{"formula": "LaIrAs", "sg": "I4_1md", "xc": "r2SCAN meta-GGA", "electronic DOS in a window of about ±0.4 eV centered on the Fermi energy [states/eV per atom]": 0.573}
{"formula": "VRu3", "sg": "Pm-3m", "xc": "r2SCAN+SOC", "electronic DOS in a window of about ±0.4 eV centered on the Fermi energy [states/eV per atom]": 1.099}
{"formula": "Ta3FeNi", "sg": "Cmme", "case": "2 + 2 superlattice", "xc": "DFT (PBEsol)", "electronic DOS in a window of about ±0.4 eV centered on the Fermi energy [states/eV per atom]": 0.857, "spin polarisation of the electronic states near the Fermi level [%]": -8.28, "max. atomic spin moment m_s [Bohr magnetons]": 1.761}
{"formula": "Co2NiCuAl4", "sg": "Pmm2", "xc": "r2SCAN meta-GGA", "electronic DOS in a window of about ±0.4 eV centered on the Fermi energy [states/eV per atom]": 0.392}
{"formula": "AgAl", "sg": "P2_1/m", "xc": "DFT (PBEsol)", "electronic DOS in a window of about ±0.4 eV centered on the Fermi energy [states/eV per atom]": 0.235}
{"formula": "VB", "sg": "Pnma", "xc": "TPSS", "electronic DOS in a window of about ±0.4 eV centered on the Fermi energy [states/eV per atom]": 0.299}
{"formula": "V2Pd", "sg": "P4/nmm", "xc": "revTPSS", "electronic DOS in a window of about ±0.4 eV centered on the Fermi energy [states/eV per atom]": 0.930}
{"formula": "Ge2AsP", "sg": "Amm2", "case": "1 + 1 superlattice", "xc": "HSE06 hybrid DFT", "electronic DOS in a window of about ±0.4 eV centered on the Fermi energy [states/eV per atom]": 0.200}
{"formula": "orthorhombic Ti3Sn", "xc": "BEEF-vdW", "electronic DOS in a window of about ±0.4 eV centered on the Fermi energy [states/eV per atom]": 1.180}
{"formula": "SrNiSnGe2", "sg": "I4mm", "xc": "TM", "electronic DOS in a window of about ±0.4 eV centered on the Fermi energy [states/eV per atom]": 0.369}
{"formula": "In2S", "sg": "R-3m", "xc": "BEEF-vdW", "electronic DOS in a window of about ±0.4 eV centered on the Fermi energy [states/eV per atom]": 0.325}
{"formula": "Eu2Zn4Si3Ge", "sg": "Amm2", "xc": "MGGAC", "electronic DOS in a window of about ±0.4 eV centered on the Fermi energy [states/eV per atom]": 0.430, "spin polarisation of the electronic states near the Fermi level [%]": 59.62, "max. atomic spin moment m_s [Bohr magnetons]": 6.544}
{"formula": "FeCoRuGe", "sg": "P3m1", "case": "3 + 3 superlattice", "xc": "DFT (PBEsol)", "electronic DOS in a window of about ±0.4 eV centered on the Fermi energy [states/eV per atom]": 0.850, "spin polarisation of the electronic states near the Fermi level [%]": -29.49, "shear modulus (VRH average) [GPa]": 84.15, "VRH-averaged elastic modulus E [GPa]": 224.3, "max. atomic spin moment m_s [Bohr magnetons]": 2.907, "Poisson's ratio (Hill)": 0.333}
{"formula": "Ti2SeS", "sg": "P-3m1", "case": "2 + 2 superlattice", "xc": "HSE06 hybrid DFT", "electronic DOS in a window of about ±0.4 eV centered on the Fermi energy [states/eV per atom]": 0.395}
{"formula": "SrCu3Si", "sg": "P4/nmm", "xc": "MS-PBEl", "electronic DOS in a window of about ±0.4 eV centered on the Fermi energy [states/eV per atom]": 0.420}
{"formula": "Ti2GaZn3", "sg": "R-3m", "xc": "OFR2", "electronic DOS in a window of about ±0.4 eV centered on the Fermi energy [states/eV per atom]": 0.551, "spin polarisation of the electronic states near the Fermi level [%]": -22.31, "max. atomic spin moment m_s [Bohr magnetons]": 0.805}
{"formula": "HfZrAl3", "sg": "Cc", "case": "2 + 2 superlattice", "xc": "DFT (PBEsol)", "electronic DOS in a window of about ±0.4 eV centered on the Fermi energy [states/eV per atom]": 0.553}
{"formula": "IrRuO4", "sg": "P2_1", "case": "2 + 2 superlattice", "xc": "optB88-vdW", "electronic DOS in a window of about ±0.4 eV centered on the Fermi energy [states/eV per atom]": 0.559}
{"formula": "HfZrB4", "sg": "P6/mmm", "case": "1 + 1 superlattice", "xc": "DFT (PBEsol)", "electronic DOS in a window of about ±0.4 eV centered on the Fermi energy [states/eV per atom]": 0.100, "shear modulus (VRH average) [GPa]": 249.6, "VRH-averaged elastic modulus E [GPa]": 565.1, "elastic constant C11 [GPa]": 605.1, "elastic constant C12 [GPa]": 61.66, "elastic constant C13 [GPa]": 128.3, "observed": "HfZrB4 (alloy, P6/mmm): Young's modulus = 528.2 GPa (98% dense, micro-indentation)"}
{"formula": "β-PdCu", "xc": "SG4", "electronic DOS in a window of about ±0.4 eV centered on the Fermi energy [states/eV per atom]": 1.178}
{"formula": "LaCoIn2Bi", "sg": "P4/mmm", "xc": "vdW-DF", "electronic DOS in a window of about ±0.4 eV centered on the Fermi energy [states/eV per atom]": 0.818, "shear modulus (VRH average) [GPa]": 17.27, "VRH-averaged elastic modulus E [GPa]": 46.47, "elastic constant C11 [GPa]": 105.4, "elastic constant C12 [GPa]": 29.05, "elastic constant C13 [GPa]": 28.23}
{"formula": "Pd2NiPtSi2", "sg": "P2_1/m", "case": "2 + 2 superlattice", "xc": "DFT (PBEsol)", "electronic DOS in a window of about ±0.4 eV centered on the Fermi energy [states/eV per atom]": 0.207}
{"formula": "Hf2Cu3", "sg": "P4/nmm", "xc": "DFT (PBEsol)", "electronic DOS in a window of about ±0.4 eV centered on the Fermi energy [states/eV per atom]": 0.451}
{"formula": "MgHfNbC", "sg": "P2/c", "case": "2 + 2 superlattice", "xc": "r2SCAN meta-GGA", "electronic DOS in a window of about ±0.4 eV centered on the Fermi energy [states/eV per atom]": 0.544}